DFT results

[r²SCANh] TiSnWO6 (space group Pna21, orthorhombic): V/N = 13.1 Å³/atom
[r²SCAN+rVV10] KAg3Sn4Ge3Si3As12 (space group R3, rhombohedral): V/N = 24.1 Å³/atom
[r²SCAN+rVV10] Cr2Te2Se (space group P63/mmc, hexagonal): V/N = 23.7 Å³/atom
[r²SCAN+U] Cu2WO4 (space group I41/amd, tetragonal): V/N = 14.6 Å³/atom [observed: Cu2WO4 (P1): volume 12.58 Å³/atom (diffraction)]
[DFT-r2SCAN] Pd5CuZn3 (space group I4mm, tetragonal): V/N = 13.9 Å³/atom
[DFT-r2SCAN] LuNiC2 (space group Amm2, orthorhombic): V/N = 11.4 Å³/atom
[DFT-r2SCAN] Ti2Ge (space group P-62m, hexagonal): V/N = 16.2 Å³/atom
[DFT-r2SCAN] Sc3Hf4N8 (space group C2/m, monoclinic): V/N = 12.1 Å³/atom
[r²SCAN+rVV10] BaLa2Au2ZnSb4 (space group I-42d): V/N = 27.0 Å³/atom
[DFT-r2SCAN] lanthanum oxytelluride (space group I4/mmm, tetragonal): V/N = 22.5 Å³/atom [observed: volume 22.26 Å³/atom (diffraction)]
[DFT-r2SCAN] Re3Os4Pt (space group P-6m2): V/N = 14.3 Å³/atom
[revTPSS] Fe3Zn (space group Pm-3m, cubic): V/N = 11.6 Å³/atom
[DFT-r2SCAN] Sc4Ru5In (space group R-3m): V/N = 16.3 Å³/atom
[DFT-r2SCAN] BaBi3O4SeI (space group P4/nmm, tetragonal): V/N = 21.8 Å³/atom
[DFT-r2SCAN] Mg5Sn3(CN2)2N6 (space group R-3m, rhombohedral): V/N = 11.0 Å³/atom
[r²SCAN+rVV10] NaSnTe2 (space group R-3m, rhombohedral): V/N = 30.3 Å³/atom
[r²SCAN+rVV10] Ta2NiS6 (space group P-3m1): V/N = 18.5 Å³/atom
[r²SCAN+rVV10] ordered Ga2Te1.75Se1.25 (space group P1, triclinic): V/N = 28.2 Å³/atom
[r²SCAN+rVV10] Cu2ZnHfTe4 (space group P-42m, tetragonal): V/N = 27.2 Å³/atom
[r²SCAN+rVV10] Cs2RbInBiAs (space group Ima2, orthorhombic): V/N = 42.1 Å³/atom
[r²SCAN+rVV10] PbAs2Te4 (space group P21/m): V/N = 31.4 Å³/atom
[DFT-r2SCAN] nickel orthotellurate (space group Ia-3, cubic): V/N = 10.7 Å³/atom [observed: Ni3TeO6 (R3): volume 10.37 Å³/atom (292 K, diffraction)]
[r²SCAN+rVV10] Ca2Y4Te5Cl2 (space group R-3m, rhombohedral): V/N = 28.6 Å³/atom
[DFT-r2SCAN] SrNi2Ge (space group R-3m, rhombohedral): V/N = 19.0 Å³/atom